First-principles data

r2SCAN meta-GGA run on rhombohedral InGa₂AlSb₄ in R3m, ε_[0001] = +1.5%, uniaxial finished: energy relative to the unstrained structure = 1.983 meV per atom, applied uniaxial stress (σ > 0 for tension) = 1.382 GPa
GLLB-SC run on cotunnite (PbCl2) in Pnma, +4.5% biaxial strain in the (001) plane finished: hole effective mass (harmonic mean over directions) = 2.570 m_e
LDA+U run on monoclinic CdSnCu₂O₄ in C2 finished: net spin moment = 0.12 Bohr magnetons per atom
DFT (PBEsol) run on w-BN in P63mc, +1.6% biaxial strain in the (11-20) plane (remark: without LO-TO splitting) finished: highest phonon wavenumber at q = 0 (without LO–TO splitting) = 1096 cm⁻¹; vs measured: unstrained BN (hexagonal, AA' stacking, P63/mmc): highest zone-centre phonon 1366 cm⁻¹ (Raman spectroscopy)
DFT (PBEsol) run on monoclinic Sc₂In₂Al₃N₇ in Cm finished: unit cell dimension a = 9.669 Å, b lattice parameter = 4.430 Å, c = 6.928 Å, crystal density = 5.650 g/cm^3, average nearest-neighbor distance ⟨dNN⟩ = 2.064 Å, interaxial angle β in the conventional cell = 99.09 °
DFT-LDA run on K2SbNbO6 in Pmm2, -2% biaxial strain in the (100) plane finished: hole effective mass (harmonic mean over directions) = 1.181 m_e
DFT (PBE) run on tetragonal HfTiN₂ in P4/mmm (remark: without LO-TO splitting) finished: highest phonon wavenumber at q = 0 (without LO–TO splitting) = 548 cm⁻¹
DFT (PBEsol) run on orthorhombic BC₂N in P222₁, (010) biaxial strain, ε = -1.6% finished: calculated lowest direct band-gap energy E_dir = 2.017 eV